We ran DFT-HSE06 on ordered ZrTiSi0.5Ge0.5 (Imma) and found that its V/N is 17.7 Å³ per atom.
When kesterite Ag2ZnSiSe4 is calculated with DFT (LDA), the V/N is 22.8 Å³ per atom.
We ran DFT-PBEsol on Al2SSe2 (Cc) (-2% biaxial strain in the (010) plane) and found that its V/N is 22.9 Å³ per atom.
We ran DFT-PBEsol on BaBe2PAs (I4mm) and found that its V/N is 18.3 Å³ per atom.
We ran DFT-r2SCAN on CsMgSbBr6 (P312) (at 3 GPa) and found that its V/N is 33.3 Å³ per atom.
We ran DFT-HSE06 on ordered Si2.5Ge0.5C2 (I-4m2) and found that its V/N is 11.9 Å³ per atom.
When the cobalt gallium germanide Co2GaGe (Fm-3m) (+3% biaxial strain in the (001) plane) is calculated with rev-vdW-DF2, the V/N is 12.4 Å³ per atom.
Experiment gives TiRuSi (Ima2) a volume of 14.16 Å³/atom (diffraction). We ran DFT-PBEsol on the titanium ruthenium silicide TiRuSi (Pnma) and found that its V/N is 14.2 Å³ per atom.
We ran DFT-PBEsol on ordered Mg0.5Zn0.5SnP1.5Sb0.5 (P1) and found that its V/N is 25.5 Å³ per atom.
When the strontium lead copper antimonide SrPbCu2Sb2 (P-3m1) is calculated with DFT-r2SCAN, the V/N is 25.5 Å³ per atom.
We ran DFT-PBEsol on the Mn-Fe compound Mn3Fe (Pm-3m) and found that its V/N is 10.2 Å³ per atom.
Experiment gives unstrained RuAl (Pm-3m) a volume of 13.39 Å³/atom (diffraction). We ran DFT-PBEsol on B2 RuAl (Pm-3m) (-3% uniaxial strain along [111]) and found that its V/N is 13.0 Å³ per atom.